Simulation summary

According to PET-OMAD-S (machine-learned potential), ZrAg5Sn2 (Pmm2) (+2% biaxial strain in the (100) plane) (remark: doubtful: it relaxed to a cell whose proportions differ from the given one's by over 8%) has a volume of 19.1 Å³ per atom.
At the GGA-PBE level, Ba2ZrTiO6 (Fm-3m) shows a volume of 14.2 Å³ per atom.
At the PBE+D3(BJ) level, TaTiS2Se2 (C2/m) shows a volume of 19.7 Å³ per atom.
According to r²SCAN, Ta5Ge3 (I4/mcm) (+0.5% biaxial strain in the (001) plane) has a volume of 16.6 Å³ per atom.
According to GGA-PBE, PbGeMoO6 (P312) has a volume of 13.9 Å³ per atom.
At the r²SCAN level, Li2PdO2 (Immm) shows a volume of 10.3 Å³ per atom. Measurements on it find a volume of 10.41 Å³/atom (diffraction).
At the GGA-PBEsol level, WC-type NbN (P-6m2) (at 8 GPa) shows a volume of 10.4 Å³ per atom. When NbN (P-6m2) at ambient pressure is measured, the volume is 10.44 Å³/atom (diffraction).
According to PET-OMAD-S (machine-learned potential), HfNb3Si4 (Pm) has a volume of 15.5 Å³ per atom.
At the PBE+D3(BJ) level, InGa2AlTe4 (P3m1) shows a volume of 31.2 Å³ per atom.
At the GGA-PBEsol level, Cd2STe (Cm) shows a volume of 24.1 Å³ per atom.
According to GGA-PBE, Hf2ZrNbO8 (Pmm2) (+2.4% biaxial strain in the (010) plane) has a volume of 11.5 Å³ per atom.
According to MACE-MPA-0 (machine-learned potential), HgZrN2 (R-3m) has a volume of 13.7 Å³ per atom.
According to GGA-PBE, MoCr2Ge6 (C222) has a volume of 14.5 Å³ per atom.
According to GGA-PBEsol, TiYLu2O6 (R32) has a volume of 13.2 Å³ per atom.
According to WC, bcc Ta has a volume of 17.7 Å³ per atom. As measured, it has a volume of 18.06 Å³/atom (diffraction).
According to GGA-PBEsol, cubic BaZrO3 (-2.4% uniaxial strain along [111]) has a volume of 14.6 Å³ per atom. In experiments on unstrained BaZrO3 (Pm-3m), the volume is 14.73 Å³/atom (diffraction).